First-principles data

Task: estimate the DFT-r2SCAN result for a neutral O vacancy in TiSn2O6 [P-421m].
Answer: net magnetic moment of the vacancy supercell relative to the pristine supercell 0.00 μ_B

Q: What does DFT-r2SCAN give for VMnFe4Si2 [R-3m, no. 166]?
A: The max. atomic moment is 3.01 μ_B, the net magnetization is 0.54 T, the absolute spin polarisation at the Fermi level is 100 % and the E(lowest non-FM order) − E(FM) is 8 meV per magnetic atom.

Q: What does DFT-r2SCAN give for Mg4OF6 [P42/nmc, no. 137]?
A: The elastic shear modulus is 60 GPa and the Young's modulus (Y) is 153 GPa.

Q: What does DFT-r2SCAN give for CaFe2O4-type BaDy2O4?
A: The density ρ is 8.04 g/cm³ and the ΔE vs. competing phases is -26 meV atom⁻¹.

Task: estimate the DFT-r2SCAN result for C40 vanadium disilicide [P6422, no. 181].
Answer: K0 188 GPa
In experiments on it, the bulk modulus is 167.2 GPa (single crystal, Hill average of measured single-crystal elastic constants).

Q: What does r2SCAN+rVV10 give for PrAgAsP [Pnma]?
A: The heat of formation is -0.91 eV per atom.

Q: What does py-sc-fermi, on r2SCAN's energies with HSE06's band edges give for scheelite strontium tungstate (put: K, on: Sr, density: 19, kelvin: 700, level: hse06-edges)?
A: The log10 of the free hole concentration in cm⁻³ at 700 K is 10.9 and the Fermi energy EF above the valence band maximum at 700 K is 1.43 eV.

Q: What does DFT-r2SCAN give for P as a dilute alloying solute in iron germanide [C2/m, no. 12]?
A: The phosphorus heat of solution is -0.10 eV, the solution energy of P at the solubility limit is 0.70 eV and the P impurity relaxation volume Ω_rel is -2.8 Å3.

Task: estimate the DFT-r2SCAN result for the (100) surface plane of HfAl2 [Fd-3m, no. 227].
Answer: surface energy γ 1.85 J m-2

Q: What does DFT-HSE06 give for ilmenite-type magnesium metastannate [R-3, no. 148]?
A: The calculated smallest direct gap is 4.82 eV, the density ρ is 5.64 g/cm³ and the ΔE vs. competing phases is 15 meV atom⁻¹.

Task: estimate the r2SCAN+rVV10 result for mercuric telluride [P3221, no. 154].
Answer: average volume per atom 30.8 Å3/atom
As measured, HgTe (F-43m) has a volume of 33.70 Å³/atom (diffraction).

Q: What does DFT-r2SCAN give for the (10-10) surface plane of SrNi2Ge [P63/mmc, no. 194] (slab: large)?
A: The meta-GGA (r2SCAN) adsorption energy for *N is -1.21 eV, the meta-GGA (r2SCAN) adsorption energy for *O is -1.19 eV and the E_ads(N) − E_ads(O) (r2SCAN) is -0.02 eV.